Simulation summary

barium silver copper fluoride (BaAg2CuF8) [I-4, tetragonal], pressure: 10 GPa
functional: vdW-DF-C09
remark: doubtful: the run may have ended in a false, metastable or unconverged electronic or spin state
magnetic moment per atom: 0.00 μB/atom

Sn2NbS3Te2Se [Cm, monoclinic]
functional: rev-vdW-DF2
remark: doubtful
DOS near EF (about ±0.2 eV): 0.376 states/eV per atom

MnAu3Ga intermetallic [P2_1/m, monoclinic]
functional: r2SCAN+rVV10
calculated band gap: 0.00 eV

marcasite FeS2 [Pnnm]
functional: PBEsol
volume: 13.1 Å3/atom
experiment: volume 13.61 Å³/atom (diffraction)

ZrCu4Cd intermetallic [F-43m, cubic]
functional: SCAN
remark: doubtful: it includes the strain energy of another functional's geometry
formation energy from the elements: -0.19 eV per atom

Co3Ga intermetallic [Pm-3m, cubic], biaxially strained by -1% in the (001) plane
functional: PBEsol+SOC
calculated band gap: 0.00 eV

CaBaPCl [R3m, rhombohedral]
functional: GLLB-SC
calculated smallest valence-to-conduction band gap at the same k-point: 3.216 eV

GeAs4STe6 [P-3m1, trigonal], biaxially strained by +1.5% in the (0001) plane
functional: HSE06
calculated band gap: 0.46 eV